Computed values

Pb2IBrF2 (P4/nmm), (001) surface by r2SCAN+rVV10 -> ionization potential (semilocal DFT) 6.70 eV, E$_{vac}$ − E$_{CBM}$ (semilocal DFT) 4.38 eV
zincblende BeS (No. 216), (110) surface plane, atoms: as cut by r2SCAN+rVV10 -> ionization potential (semilocal DFT) 5.80 eV, E$_{vac}$ − E$_{CBM}$ (semilocal DFT) 2.27 eV
ZnIn$_2$SnP$_4$ (No. 121), (102) surface plane by r2SCAN+rVV10 -> ionization potential (semilocal DFT) 5.34 eV, E$_{vac}$ − E$_{CBM}$ (semilocal DFT) 4.24 eV
Rb$_4$CdP$_2$ (No. 166), (11$\bar{2}$0) surface plane, atoms: as cut by r2SCAN+rVV10 -> ionization potential (semilocal DFT) 3.28 eV, E$_{vac}$ − E$_{CBM}$ (semilocal DFT) 2.35 eV
Ga$_4$SnO$_8$ (No. 12), (010) surface plane by r2SCAN+rVV10 -> ionization potential (semilocal DFT) 7.25 eV, E$_{vac}$ − E$_{CBM}$ (semilocal DFT) 4.32 eV
MgHg$_3$Te$_4$ (No. 215), (110) surface plane by r2SCAN+rVV10 -> ionization potential (semilocal DFT) 5.31 eV, E$_{vac}$ − E$_{CBM}$ (semilocal DFT) 4.94 eV
Ge$_3$Se$_2$S (No. 62), (100) surface plane by r2SCAN+rVV10 -> ionization potential (semilocal DFT) 4.95 eV, E$_{vac}$ − E$_{CBM}$ (semilocal DFT) 3.77 eV
Cu$_2$ZnSiTe$_2$Se$_2$ (No. 5), (111) surface plane by r2SCAN+rVV10 (remark: from the mean of two faces 0.5 eV apart) -> ionization potential (semilocal DFT) 5.44 eV, E$_{vac}$ − E$_{CBM}$ (semilocal DFT) 4.53 eV
BiGaO$_3$ (No. 62), (100) surface plane, against: CdTe by r2SCAN+U+rVV10 -> ionization potential (semilocal DFT) 5.95 eV, E$_{vac}$ − E$_{CBM}$ (semilocal DFT) 2.59 eV
Y$_3$AlO$_6$ (No. 36), (110) surface plane, against: Si by DFT (r2SCAN) -> ionization potential (semilocal DFT) 5.47 eV, E$_{vac}$ − E$_{CBM}$ (semilocal DFT) 0.36 eV
Y$_5$ScN$_6$ (No. 12), (131) surface plane, atoms: as cut by r2SCAN+rVV10 -> ionization potential (semilocal DFT) 3.69 eV, E$_{vac}$ − E$_{CBM}$ (semilocal DFT) 3.19 eV
SrAl2O4 (P6322), (11-20) surface by r2SCAN+rVV10 (remark: the crystal distorts in a learned potential) -> ionization potential (semilocal DFT) 6.46 eV, E$_{vac}$ − E$_{CBM}$ (semilocal DFT) 2.47 eV
PbMgO$_3$ (No. 148), (11$\bar{2}$0) surface plane, against: InP by DFT (r2SCAN) -> ionization potential (semilocal DFT) 7.76 eV, E$_{vac}$ − E$_{CBM}$ (semilocal DFT) 6.23 eV
chalcopyrite ZnSnP2 (I-42d), (101) surface by r2SCAN+rVV10 -> ionization potential (semilocal DFT) 4.95 eV, E$_{vac}$ − E$_{CBM}$ (semilocal DFT) 3.67 eV [observed: ZnSnP2 (I-42d): ionisation energy = 5.2 eV; ZnSnP2 (chalcopyrite, I-42d): electron affinity = 4.25 eV]
SbB3O6 (C2), (001) surface by DFT (r2SCAN) -> ionization potential (semilocal DFT) 7.23 eV, E$_{vac}$ − E$_{CBM}$ (semilocal DFT) 2.67 eV
Sr2CaZr3O9 (P4/mmm), (110) surface, atoms: as cut by r2SCAN+rVV10 -> ionization potential (semilocal DFT) 8.53 eV, E$_{vac}$ − E$_{CBM}$ (semilocal DFT) 4.63 eV
Mg$_3$MoO$_6$ (No. 148), (11$\bar{2}$0) surface plane, against: water by r2SCAN+rVV10 (remark: from the mean of two faces 0.6 eV apart; about 0.7 eV less on a face of like energy) -> ionization potential (semilocal DFT) 6.80 eV, E$_{vac}$ − E$_{CBM}$ (semilocal DFT) 3.98 eV
cubic SrTiO$_3$ (No. 221), (110) surface plane by r2SCAN+rVV10 -> ionization potential (semilocal DFT) 6.44 eV, E$_{vac}$ − E$_{CBM}$ (semilocal DFT) 4.17 eV [observed: SrTiO3 (Pm-3m): electron affinity = 3.9 eV; SrTiO3 (cubic perovskite, Pm-3m): ionisation energy = 7.5 eV ((001) face, photoelectron spectroscopy)]
CaTa2O6 (Pm-3), (100) surface, atoms: as cut by r2SCAN+rVV10 -> ionization potential (semilocal DFT) 6.74 eV, E$_{vac}$ − E$_{CBM}$ (semilocal DFT) 3.72 eV
KAlTe2 (C2/c), (001) surface, against: water by r2SCAN+rVV10 -> ionization potential (semilocal DFT) 4.99 eV, E$_{vac}$ − E$_{CBM}$ (semilocal DFT) 2.50 eV
chalcopyrite CdSnP$_2$ (No. 122), (110) surface plane by r2SCAN+rVV10 -> ionization potential (semilocal DFT) 5.36 eV, E$_{vac}$ − E$_{CBM}$ (semilocal DFT) 4.54 eV [observed: CdSnP2 (chalcopyrite, I-42d): electron affinity = 4.41 eV]
Tb(SeO$_3$)Br (No. 62), (101) surface plane by r2SCAN+rVV10 (remark: 4f levels left out) -> ionization potential (semilocal DFT) 8.69 eV, E$_{vac}$ − E$_{CBM}$ (semilocal DFT) 4.10 eV
O3-LiCrO$_2$, (10$\bar{1}$4) surface plane by r2SCAN+rVV10 -> ionization potential (semilocal DFT) 4.41 eV, E$_{vac}$ − E$_{CBM}$ (semilocal DFT) 1.45 eV
Lu2HgO4 (C2/m), (001) surface by DFT (r2SCAN) -> ionization potential (semilocal DFT) 6.57 eV, E$_{vac}$ − E$_{CBM}$ (semilocal DFT) 4.09 eV